Simulation summary

BiSnAu3In4 (P3m1)
functional: r²SCAN-L
density of states within about 0.4 eV of the Fermi energy: 0.368 states/eV per atom

MoSi2-type PdTi2, rhodium incorporated on the palladium sublattice, 1-in-9 replacement
functional: DFT (r2SCAN)
density of states within about 0.4 eV of the Fermi energy: 0.682 states/eV per atom

AlGa5NP5 (Pm), neutral phosphorus-on-gallium antisite (site 4 of 5), supercell of 24 atoms
functional: hybrid DFT (HSE06)
remark: doubtful: the step to a band edge, which was taken from another method's bands, may not hold here
calculated E_LUMO − E_HOMO: 0.445 eV

Ru7Nb6Ta (C2/m), (1 0 0) slab, 9.2 Å thick film
functional: PET-OMat-S (machine-learned potential)
γ_surf: 2.30 J/m²

Sc4ZnN3 (P63/mmc)
functional: DFT-PBEsol
formation energy per atom: -1.60 eV/atom

Sn6CuNi (R-3)
functional: hybrid DFT (HSE06)
calculated energy band gap: 0.00 eV

In3Se2S2 (C2/m), (0 0 1) slab, 19.9 Å thick film
functional: hybrid DFT (HSE06)
density of states within about 0.2 eV of the Fermi energy: 0.180 states/eV per atom

VZrHf2S8 (P2/m), nitrogen incorporated on the sulfur sublattice (next to 2 Hf and 1 V), 1-in-16 replacement
functional: DFT (r2SCAN)
density of states within about 0.4 eV of the Fermi energy: 0.113 states/eV per atom
spin polarisation near the Fermi level: 63.19 %
cell spin magnetic moment: 1 μ_B
largest single-site spin moment (m_max): 1.075 μ_B

AlPt3Fe2 (Cmmm), (0 1 0) slab, 17.5 Å thick film
functional: PET-OMat-S (machine-learned potential)
γ_surf: 1.83 J/m²

NiIrMnV (Pmmm)
functional: N12
remark: doubtful
density of states within about 0.4 eV of the Fermi energy: 0.960 states/eV per atom
spin polarisation near the Fermi level: -10.37 %
largest single-site spin moment (m_max): 2.341 μ_B

Au3Na2KP2 (R-3m), germanium incorporated on the phosphorus sublattice, 1-in-16 replacement
functional: r²SCAN+D3(BJ)-ATM+SOC
substitution energy: 1.24 eV

Ru3HfSc2 (P-3m1), copper incorporated on the ruthenium sublattice (next to 1 Hf and 7 Sc), 1-in-18 replacement
functional: DFT (r2SCAN)
density of states within about 0.4 eV of the Fermi energy: 0.515 states/eV per atom

YIrGe (Pnma)
functional: DFT (r2SCAN)
a: 6.874 Å
unit-cell parameter b: 4.288 Å
length of lattice vector c: 7.599 Å
density ρ: 10.49 g/cc
avg. NN distance rNN: 2.680 Å
shortest nearest-neighbor distance: 2.537 Å
measured: a = 6.843, b = 4.271, c = 7.619 Å (on the paper's own axes)

Cd2Hg2SSe3 (P3m1), (11-20) surface, 4.3 Å film
functional: HISS
CBM depth below vacuum: 3.64 eV

AlGaBaTe4 (P4/nbm), (1 0 0) slab, 16.8 Å thick film
functional: BEEF-vdW
ionization energy: 5.70 eV

Pt3BaAs (C2/c)
functional: DFT (r2SCAN)
a: 6.398 Å
unit-cell parameter b: 10.76 Å
length of lattice vector c: 5.921 Å

RhIrLa2B2N2 (P-4m2)
functional: DFT (r2SCAN)
formation energy per atom: -1.25 eV/atom

Mg6Ir2Ag (P-3m1), (11-20) surface, 6.8 Å film
functional: DFT (r2SCAN)
density of states within about 0.2 eV of the Fermi energy: 0.449 states/eV per atom

Cu4CaP2 (P42/mnm), (0 0 1) slab, 3.7 Å thick film
functional: hybrid DFT (HSE06)
calculated smallest direct gap: 1.269 eV

Al5CuPtSr (Imm2)
functional: DFT-PBEsol
volume: 18.2 Å3/atom

Sc5Si3 (P63/mcm), tin incorporated on the scandium sublattice (15-fold site), 1-in-20 replacement
functional: hybrid DFT (HSE06)
density of states within about 0.4 eV of the Fermi energy: 0.436 states/eV per atom

Sm3YRh4 (Im-3m)
functional: hybrid DFT (HSE06)
density of states within about 0.4 eV of the Fermi energy: 1.098 states/eV per atom
spin polarisation near the Fermi level: 65.76 %
largest single-site spin moment (m_max): 5.681 μ_B
mixing enthalpy with respect to Pm-3m SmRh and Pm-3m YRh: 2.582 meV/atom

pyrite-type IrO2, selenium incorporated on the oxygen sublattice, 1-in-16 replacement
functional: DFT-PBEsol
substitution energy: 3.56 eV

Co5Se8 (I-4m2), neutral vacancy on the selenium sublattice (3-fold site), supercell of 26 atoms
functional: r²SCAN+rVV10
density of states within about 0.4 eV of the Fermi energy: 0.654 states/eV per atom

InAu3Sb (Pmmn)
functional: PET-MAD-S 1.6 (machine-learned potential)
θD from the mean sound velocity: 144.9 K

Fe5Si3 (P63/mcm), In substituting for Fe (15-fold site), 1 in 20
functional: DFT (r2SCAN)
substitution energy: 1.89 eV

MnPdCaGe2 (I-4m2)
functional: SevenNet-0 (machine-learned potential)
modulus of rigidity (Hill average): 18.69 GPa
polycrystalline Young's modulus (Hill): 51.36 GPa
C11: 87.89 GPa
C12: 48.97 GPa
C13: 60.35 GPa
C33: 106.5 GPa

MgGa3 (Pm-3m)
functional: r²SCAN+SOC
volume: 17.7 Å3/atom

AlIn3P2Sb2 (Amm2), neutral phosphorus-on-antimony antisite (next to 4 In), vs. pure elements, 32 atoms/cell
functional: r²SCAN+SOC
remark: doubtful: it includes the strain energy of another functional's geometry
formation energy: -0.63 eV

Mg3N2 (Ia-3), palladium incorporated on the magnesium sublattice, 1-in-24 replacement
functional: DFT-PBEsol
substitution energy: 3.72 eV

Ga6Ti5Hf (Immm), (0 0 1) slab, 11.9 Å thick film
functional: DFT-PBEsol
γ_surf: 1.66 J/m²

YCuSb2 (P4/nmm)
functional: TASK
density of states within about 0.2 eV of the Fermi energy: 0.271 states/eV per atom